DFT results

ZrAg5 in P4/mmm, no. 123 | SCAN+rVV10 | D(E) averaged from about 0.4 eV below to about 0.4 eV above EF: 0.488 states/eV per atom
aluminum tetraoxycarbide (Al4CO4) in Cmc2_1, no. 36, +1% uniaxial deformation along [010] | r²SCAN | mean atomic volume: 12.4 Å^3/atom [experiment: unstrained Al4CO4 (Cmc21): volume = 12.46 Å³/atom (diffraction)]